Computed values

tetragonal Ni4S (#121), using the Pd4S cell parameters | mBEEF | calculated band gap: 0.00 eV
AuGeSb (F-43m) | DFT (PBEsol) | calculated band gap: 0.00 eV
SiBiTe3 (R-3) | HSE06+D3 | calculated band gap: 1.36 eV; vs measured: band gap 0.25 eV (infrared absorption edge)
rhombohedral ordered Si0.375Ge0.625 (#160), biaxially strained by +1.5% in the (0001) plane | B3PW91 | calculated band gap: 1.26 eV
C6H6N4O2 (P-1), at 2 GPa | HSE06+D3 | calculated band gap: 3.84 eV
Y2ScInN4 (C2) | SCAN0 | calculated band gap: 2.83 eV
TiPtSe2Te2 (P3m1) | TM | calculated band gap: 0.00 eV
trigonal Zr3S4Te2 (#164) | r²SCAN+D3(BJ) | calculated band gap: 0.00 eV
monoclinic Ni3Cu7 (#12) | vdW-DF | calculated band gap: 0.00 eV
monoclinic TaW2S4Se2 (#8), +2.25% [100]/[010] shear strain | DFT-LDA | calculated band gap: 0.00 eV
tetragonal CdMnGe (#129), using the CdMnSi cell parameters | HSEsol | calculated band gap: 0.00 eV
orthorhombic Zr3Co3Zn2Hg (#38), biaxially strained by -1.5% in the (001) plane | HISS | calculated band gap: 0.00 eV
GaAl2P3 (Cc), +1% uniaxial strain along [100] | DFT (PBEsol) | calculated band gap: 1.42 eV
monoclinic LiH3O2 (#12) | r²SCAN-L | calculated band gap: 5.19 eV
triclinic GeC2N2Se2 (#2) | PBE0-1/3 | calculated band gap: 3.94 eV
hexagonal CsYbS2 (#194) | DFT (PBEsol) (remark: doubtful: two programs disagree under PBEsol; 4f levels left out) | calculated band gap: 2.01 eV